First-principles data

| Compound | Symmetry | System | measured | Theory | Remark | Theoretical band gap [eV] |
|---|---|---|---|---|---|---|
| BeNbGe | P6_3/mmc | - | - | r2SCAN | - | 0.00 |
| Sn2Ga5As7I2 | Imm2 | - | - | HSE06 | - | 1.62 |
| RhMgNaH6 | F-43m | - | - | LDA | - | 2.56 |
| Cs2Hg3Sn2S8 | P-1 | - | - | HSE06 | - | 2.63 |
| La3Mg2In | P-3m1 | - | - | r2SCAN | - | 0.00 |
| RbAs | P21/c | - | - | HSE06 | - | 1.30 |
| ordered Cs0.5Li0.5ReO4 | P-3m1 | - | - | DD-r²SCANH with spin-orbit coupling | - | 8.15 |
| NaHCl2 | C2/m | - | - | DD-r²SCANH | - | 9.03 |
| InMgSr | Pnma | - | - | r2SCAN | - | 0.00 |
| C2ON2 | Cmcm | - | - | an optimally tuned hybrid | - | 4.18 |
| TaTe2O6Cl | R-3m | - | - | DD-r²SCANH with spin-orbit coupling | - | 4.87 |
| CuNaO2 | C2/m | - | - | HSE06 | - | 2.58 |
| BiCaI2 | R-3m | - | - | HSE06 | - | 1.17 |
| SnZnLi2 | F-43m | - | - | r²SCAN+rVV10 | - | 0.00 |
| HgRuKAs | P4/nmm | - | - | r2SCAN | - | 0.00 |
| KCd3Cl7·4H2O | P2_1/m | - | - | HSE06 | - | 4.98 |
| LiNaSO4 | I-4 | - | - | HSE06 | - | 7.45 |
| MoHgO4 | C2/c | - | - | DD-r²SCANH with spin-orbit coupling | - | 4.12 |
| Zn2AsPSe6 | P31m | - | - | HSE06 | - | 1.49 |
| PbGeO3 | R-3 | - | PbGeO3 (phase not stated): optical gap = 3.94 eV (powder, nanostructure, flower-like microstructures of nanorods 100-300 nm wide, optical absorption edge) | HSE06 | - | 4.12 |
| ZrRb2As2 | Ibam | - | - | HSE06 | - | 1.20 |
| SnBaLi2S4 | I-42m | start: r²SCAN | band gap = 3.07 eV (tetragonal) | GW (G0W0@r²SCAN) | - | 4.33 |
| Ca3O5H4 | R-3m | - | - | HSE06 | - | 5.73 |
| PtCoBaGe2 | I-4m2 | - | - | PBEsol | - | 0.00 |
| vacancy-ordered double perovskite ZrTl2Cl6 | Fm-3m | - | - | HSE06 | - | 4.52 |
| Ge2As | R-3m | - | - | r²SCAN+rVV10 | - | 0.00 |
| WPb2O5 | C2/m | - | band gap = 3.9 eV (powder, UV/Vis reflectance absorption edge) | HSE06 | - | 3.99 |
| Ca2TlSbSe4 | Cmmm | - | - | rev-vdW-DF2 | - | 0.00 |
| Pb2MgTeO6 | Fm-3m | - | - | DD-r²SCANH with spin-orbit coupling | - | 4.48 |
| chalcopyrite GaAs0.5P0.5 | - | - | GaAs0.5P0.5 (alloy, F-43m): band gap = 2.0 eV (300 K) | HSE06 | - | 2.06 |
| huntite-type SmAl3B4O12 | - | - | - | DD-r²SCANH | 4f levels left out | 9.10 |
| MoVKO6 | Cc | - | - | HSE06 | - | 3.79 |